Computed values

crystal, space group, case, method, result, lab value
BiSc₃Se₆, C2/m, -, HSE06, net magnetic moment μ 0.00 μB/atom, -
DySbZr, I4/mmm, (001) surface, r2SCAN, workfunction 2.47 eV, -
Ba₃O₆SnZr, R3̄, -, r2SCAN, density ρ 6.01 g/cc; cohesive energy 5.70 eV atom⁻¹, -
paratellurite (tellurium dioxide), -, -, HSE06+D3, V/N 14.3 Å³ per atom, volume 14.70 Å³/atom (diffraction)
As₄Sc₇Te₃, R3̄m, -, PBEsol, net magnetic moment μ 0.00 μB/atom, -
HfZrBe4, P6/mmm, -, PBEsol, density ρ 6.47 g/cc; signed distance to the hull of all other phases (positive above) 33 meV per atom; total density of states (TDOS) at E_F 0.51 per eV per atom, -
Cl₃Hf₂K₆ScTe₆, P3̄1m, "wavelength: 555, thickness: 200", "r2SCAN+rVV10, for the best-conducting or the mean polarisation", energy of the lowest-lying plasmon mode for the most conducting or the mean polarization 1.03 eV, -
As₆BeZn₈, P2₁, -, r2SCANh, calculated E_gap 0.79 eV, -